DFT results

We ran GGA-PBEsol on Ti5In (No. 189) and found that its lowest zone-centre optic mode frequency (negative when imaginary) is 116.8 cm⁻¹.

When AuCuF6 (No. 14) is calculated with SevenNet-0 (machine-learned potential), the lowest zone-centre optic mode frequency (negative when imaginary) is 42.01 cm⁻¹.

We ran PET-OMat-S (machine-learned potential) on Zr3CoNi2Al3 (No. 189) and found that its lowest zone-centre optic mode frequency (negative when imaginary) is 126.6 cm⁻¹.

When ZrCoPt2 (No. 139) is calculated with GGA-PBEsol, the lowest zone-centre optic mode frequency (negative when imaginary) is 107.0 cm⁻¹.

When V4GeSiN2 (No. 187) is calculated with GGA-PBEsol, the lowest zone-centre optic mode frequency (negative when imaginary) is 110.2 cm⁻¹.

When Rb2TeCl6 (No. 87) is calculated with GGA-PBEsol, the lowest zone-centre optic mode frequency (negative when imaginary) is 21.57 cm⁻¹, the ⟨ε∞⟩ is 3.404, the n∞ (orientational average) is 1.845 and the double refraction (ne − no) is -0.001. Experimentally, Rb2TeCl6 (Fm-3m) has a refractive index of 1.867 (powder, at 589 nm, grain immersion in white light).

When CdHg2Zn2Se5 (No. 160) is calculated with Stillinger-Weber (force field), the lowest zone-centre optic mode frequency (negative when imaginary) is 29.96 cm⁻¹.

We ran PET-OMat-S (machine-learned potential) on ordered Ba0.5Sr0.25Ca0.25 (No. 99) and found that its lowest zone-centre optic mode frequency (negative when imaginary) is 55.52 cm⁻¹.

When HfTi5Ga6 (No. 71) is calculated with GGA-PBEsol, the lowest zone-centre optic mode frequency (negative when imaginary) is 77.62 cm⁻¹.

When MgZrZn2 (No. 123) is calculated with GGA-PBEsol, the lowest zone-centre optic mode frequency (negative when imaginary) is 129.1 cm⁻¹.

When PdIn2 (No. 225) is calculated with GGA-PBEsol, the lowest zone-centre optic mode frequency (negative when imaginary) is 130.9 cm⁻¹.

We ran GGA-PBEsol on Ba3Ti2O6 (I4/mmm) and found that its lowest zone-centre optic mode frequency (negative when imaginary) is 68.03 cm⁻¹.

When Na3CrO4 (No. 121) is calculated with GGA-PBEsol, the lowest zone-centre optic mode frequency (negative when imaginary) is 129.4 cm⁻¹.

We ran PET-OMAD-S (machine-learned potential) on Pt2SnBi (Pmmn) and found that its lowest zone-centre optic mode frequency (negative when imaginary) is 46.27 cm⁻¹.

When Y3Pd3Ag2 (No. 193) is calculated with r²SCAN, the lowest zone-centre optic mode frequency (negative when imaginary) is 33.67 cm⁻¹.

We ran PET-OMat-S (machine-learned potential) on ordered RhAs0.5Sb0.5 (No. 14) and found that its lowest zone-centre optic mode frequency (negative when imaginary) is 60.82 cm⁻¹.